First-principles data

According to r2SCAN, BrCl2La2 [C2/m, #12] has a volume of 32.3 Å³ per atom.
According to PBE, B4Mn2SiV [Pmmm, #47] has a largest atomic moment of 0.97 μB, a magnetisation of 0.34 T, a size of the spin polarisation at Fermi level of 16 % and a lead of parallel spins over the best other order of 1 meV per magnetic atom.
At the r2SCAN+D3 level, KSb4F13 [I4/m] shows a volume of 15.5 Å³ per atom. As measured, it has a volume of 16.42 Å³/atom (diffraction).
According to HSE06, Br5Cu4K [I-4, #82] has a net moment of 0.00 μB per atom.